First-principles data

CaVO3 (space group P4mm, no. 99) / r2SCAN+U+rVV10 / largest atomic moment: 0.70 μB / magnetisation: 0.00 T / lead of parallel spins over the best other order: -61 meV per magnetic atom
CsTlO2 (space group R-3m, no. 166) / hybrid DFT (HSE06) / theoretical band gap: 2.16 eV
Na2S (space group P63/mmc), start: r²SCAN / GW (G₀W₀@r2SCAN) / theoretical band gap: 3.87 eV
FeVMoO7 (space group P-1, no. 2) / r2SCAN+U / theoretical least direct gap: 2.75 eV
CoMnF8 (space group Imm2, no. 44) / r2SCAN+U / density: 3.96 g/cm³
GdPd7Be (space group F-43m) / DFT (r2SCAN) / volume: 15.5 Å³ per atom
LuRhGe (space group Pnma) / DFT (PBEsol) / magnetic moment: 0.00 μB per atom
Cs3NiO2(O2) (space group P21/m, no. 11) / r2SCAN+U / formation energy: -1.16 eV per atom
Ru5IrSi4 (space group P4mm, no. 99), non-spin-polarized / DFT (PBE) / density: 10.34 g/cm³ / cohesive energy: 6.39 eV/atom / states at Fermi level: 0.63 per eV per atom
NiCo2O3 (space group P-3m1, no. 164) / r2SCAN+U / largest atomic moment: 2.59 μB / magnetisation: 0.00 T / lead of parallel spins over the best other order: -81 meV per magnetic atom
Li2FeBr4 (space group Cmmm, no. 65) / r2SCAN+U / density: 3.94 g/cm³ / energy above competing phases: 2 meV/atom
BaHfCl6 (space group P42/m, no. 84) / hybrid DFT (HSE06) / theoretical least direct gap: 5.32 eV
Hf3BN (space group P21/m) / DFT (r2SCAN) / volume: 14.4 Å³ per atom
LuScFe3Co (space group P213) / DFT (r2SCAN) / density: 8.26 g/cm³ / energy above competing phases: 4 meV/atom / cohesive energy: 4.71 eV/atom / states at Fermi level: 0.33 per eV per atom
FeTe (space group Cmme, no. 67) / r2SCAN+U+rVV10 / formation energy: 0.00 eV per atom
cubic CdS (space group F-43m, no. 216) / HSEsol / volume: 24.6 Å³ per atom; vs expt.: volume 24.81 Å³/atom (diffraction)
vacancy-ordered double perovskite Cs2PtI6 / DFT (PBE) / density: 4.98 g/cm³ / cohesive energy: 2.48 eV/atom
CsAg2F7 (space group Cmce, no. 64) / hybrid DFT (HSE06) / theoretical band gap: 2.93 eV
RbMnCrTe3 (space group P3m1, no. 156) / r2SCAN+rVV10 / density: 5.52 g/cm³ / cohesive energy: 3.29 eV/atom / states at Fermi level: 0.078 per eV per atom
CsBr7 (space group R-3m, no. 166) / HSEsol / theoretical band gap: 2.27 eV
BaLaAgFeO5 (space group Pmmm, no. 47) / r2SCAN+U / theoretical least direct gap: 0.55 eV
Li2ScGaO4 (space group I-4m2, no. 119) / DFT (r2SCAN) / formation energy: -2.67 eV per atom
RbLuW2O8 (space group Pbcn) / hybrid DFT (HSE06) / theoretical band gap: 5.89 eV
MnSn(BO3)2 (space group R-3, no. 148) / r2SCAN+U / spin polarisation of a current along its best direction: 0.0 % / largest altermagnetic splitting: 0.00 eV / mean altermagnetic splitting: 0.000 eV
Rb2NiP2 (space group Cmcm, no. 63), temperature: 300, doping: 20 / DFT (r2SCAN) / conductivity mass with 10²⁰ electrons per cm³ at 300 K: 1.29 mₑ / complexity factor with 10²⁰ electrons per cm³ at 300 K: 3.9 / peak power factor with electrons at 300 K for 10 fs along the best axis: 41.1 μW/(cm K²) / conductivity mass with 10²⁰ holes per cm³ at 300 K: 1.61 mₑ / complexity factor with 10²⁰ holes per cm³ at 300 K: 4.0 / peak power factor with holes at 300 K for 10 fs along the best axis: 52.5 μW/(cm K²)
Ce2BiN2 (space group I4/mmm, no. 139) / DFT (r2SCAN) / volume: 21.7 Å³ per atom
LaPtSb (space group F-43m), no spin / DFT (r2SCAN) / formation energy: -1.30 eV per atom
NiPdCl4 (space group P21/m, no. 11) / r2SCAN+U+rVV10 / largest atomic moment: 1.66 μB / magnetisation: 0.17 T
Mg3I2Cl4 (space group Cmce, no. 64) / r2SCAN+rVV10 / volume: 27.1 Å³ per atom
Na2CuP (space group Cmcm) / HSEsol / formation energy: -0.42 eV per atom
Cs2PtAs2 (space group Cmcm, no. 63) / DFT (r2SCAN) / theoretical band gap: 1.42 eV
NaLiSb2O4 (space group Pc, no. 7) / DFT (r2SCAN) / formation energy: -1.65 eV per atom